Computed values

* Cu4SnGeS2Te4 (space group Pmn2_1, no. 31), superlattice with 2/2 periodicity: PET-OMat-S (machine-learned potential) compression modulus 53 GPa
* TaCuNiPd (space group P2_1/m, no. 11), superlattice with 1/1 periodicity: PET-OMat-S (machine-learned potential) compression modulus 193 GPa
* PtNiGe (space group P4/nmm, no. 129): PET-OMat-S (machine-learned potential) compression modulus 183 GPa
* Cd2SeS (space group P3m1, no. 156), superlattice with 1/1 periodicity: PET-OMAD-S (machine-learned potential) compression modulus 55 GPa
* HfTaW2Si2 (space group Fmm2, no. 42): PET-OMat-S (machine-learned potential) compression modulus 220 GPa
* Pt2Mo-type VNi2: r²SCAN compression modulus 235 GPa
* Nb6InSn (space group Pm-3, no. 200), superlattice with 1/1 periodicity: SevenNet-l3i5 (machine-learned potential) compression modulus 161 GPa
* ZrTiTa2Co2 (space group Cmme, no. 67), superlattice with 2/2 periodicity: EAM (force field) compression modulus 149 GPa
* barium disilicide (space group P6/mmm, no. 191): r²SCAN (remark: doubtful: differences from other cells or methods may come from unequal k-meshes, smearings or other settings) compression modulus 55 GPa; vs experiment: BaSi2 (Pnma): bulk modulus 27.9 GPa
* Mn2VSi (space group F-43m, no. 216): SevenNet-0 (machine-learned potential) compression modulus 194 GPa
* VMoNi4 (space group Pmmm), 1 + 1 superlattice: HSE06 compression modulus 247 GPa
* Ti2Pd2SiGe (space group Pmc2_1, no. 26), superlattice with 4/4 periodicity: PET-OMat-S (machine-learned potential) compression modulus 156 GPa
* Al2AsP (space group P-3m1, no. 164), superlattice with 2/2 periodicity: PBEsol compression modulus 100 GPa
* Ta2NbW3 (space group R-3m, no. 166): PBEsol compression modulus 251 GPa
* CrFeIr2 (space group P2/m, no. 10), superlattice with 2/2 periodicity: SevenNet-0 (machine-learned potential) compression modulus 297 GPa
* NbSeSH (space group P3m1, no. 156), superlattice with 3/3 periodicity: SevenNet-0+D3(BJ) (machine-learned potential) compression modulus 75 GPa
* Ag2Sb2TeSe (space group Pmc2_1, no. 26), superlattice with 1/1 periodicity: PET-OMat-S (machine-learned potential) compression modulus 33 GPa
* LaMnGa (space group P4/nmm): SevenNet-l3i5 (machine-learned potential) compression modulus 43 GPa
* Co4Fe2AlGa (space group Pmmn, no. 59), superlattice with 2/2 periodicity: r²SCAN compression modulus 200 GPa
* W2Co5Ir5 (space group Pmmm, no. 47), superlattice with 1/1 periodicity: SevenNet-0 (machine-learned potential) compression modulus 272 GPa
* CoAgPtNiAl4 (space group Pmmm, no. 47), superlattice with 1/1 periodicity: PBEsol compression modulus 165 GPa
* MgTaPtAu (space group P4mm, no. 99), superlattice with 3/3 periodicity: PBEsol compression modulus 158 GPa
* TiNi2SiGe (space group I4mm, no. 107), superlattice with 1/1 periodicity: MACE-MPA-0 (machine-learned potential) compression modulus 171 GPa
* Na4SiGeO6 (space group Cm, no. 8), superlattice with 1/1 periodicity: SOGGA compression modulus 61 GPa
* Co2HfGe2 (space group I4/mmm, no. 139): MACE-MPA-0 (machine-learned potential) compression modulus 172 GPa
* Sr3Pb3N2Bi2 (space group P-3m1), 2 + 2 superlattice: PET-OMAD-S (machine-learned potential) compression modulus 36 GPa
* aluminum antimonide (space group P6_3/mmc, no. 194): PBEsol compression modulus 67 GPa; vs experiment: AlSb (zincblende, F-43m): bulk modulus 58.2 GPa
* CuPtAl3 (space group P2/c), 2 + 2 superlattice: MACE-MPA-0 (machine-learned potential) compression modulus 132 GPa
* MoWIr2Co4 (space group Cm, no. 8), superlattice with 2/2 periodicity: MACE-MPA-0 (machine-learned potential) compression modulus 286 GPa
* HfNbPt2Si2 (space group Pmn21): PET-MAD-S 1.6 (machine-learned potential) compression modulus 197 GPa
* MoWAg2CuAl3 (space group P4mm, no. 99), superlattice with 1/1 periodicity: EAM (force field) compression modulus 96 GPa
* ZnCdGa2O5 (space group R3m, no. 160), superlattice with 1/1 periodicity: MACE-MPA-0 (machine-learned potential) compression modulus 139 GPa